DFT results

monoclinic Cu₂AgCo (C2/m, No. 12), +1% (001) biaxial strain / PBEsol / net moment: 0.4 μB/atom
cubic BiPdCuAg (F4̄3m, No. 216) / r2SCAN (remark: without LO-TO splitting) / top optical phonon: 123 cm-1
orthorhombic GaIn₃As₃Sb (Amm2, No. 38) / LDA / lowest optical phonon at the zone centre (negative if imaginary): 28.48 cm⁻¹
tetragonal Zn₅S₂Se₃ (I4̄m2, No. 119) / HSE06 / theoretical band gap: 2.6 eV; vs experiment: ZnS0.4Se0.6 (alloy, F-43m): band gap 2.83 eV (film, optical transmittance)